1. HgInGa$_{4}$Se$_{8}$ (space group No. 111): CHGNet 0.3.0 (machine-learned potential) volume 27.3 Å³ per atom
2. InGa3N3Sb (space group Cm), +1.2% biaxial strain in the (001) plane: r²SCAN volume 18.9 Å³ per atom
3. NpIr$_{2}$ (space group No. 166): r²SCAN volume 18.0 Å³ per atom; vs experiment: NpIr2 (Fd-3m): volume 17.64 Å³/atom (diffraction)
4. In$_{6}$N$_{2}$P$_{3}$As (space group No. 156): GGA-PBEsol volume 22.3 Å³ per atom
5. K$_{2}$NiH$_{4}$ (space group No. 139): r²SCAN volume 17.2 Å³ per atom
6. LaRu$_{2}$FeO$_{6}$ (space group No. 146): SevenNet-l3i5 (machine-learned potential) volume 11.9 Å³ per atom
7. Mg3TiRh4 (space group P4/mmm), +2.4% uniaxial strain along [001]: r²SCAN volume 14.7 Å³ per atom
8. PbTe (space group No. 194), uniaxial [0001] strain of +2%: HSE volume 35.3 Å³ per atom; vs experiment: unstrained PbTe (Fm-3m): volume 33.90 Å³/atom (diffraction)
9. Zn8Ge (space group I4/mmm): GGA-PBEsol volume 14.7 Å³ per atom
10. Mg2Ni10As3P (space group C2), +1.5% biaxial strain in the (010) plane: r²SCAN volume 13.1 Å³ per atom
11. cubic CsPbCl3 (space group Pm-3m): PBEsol+D3 volume 34.8 Å³ per atom; vs experiment: volume 35.22 Å³/atom (diffraction)
12. moganite (SiO$_{2}$) (space group No. 15), +0.8% equibiaxial strain in (010): MACE-MPA-0 (machine-learned potential) volume 14.0 Å³ per atom; vs experiment: unstrained SiO2 (C2/c): volume 12.67 Å³/atom (298 K, diffraction)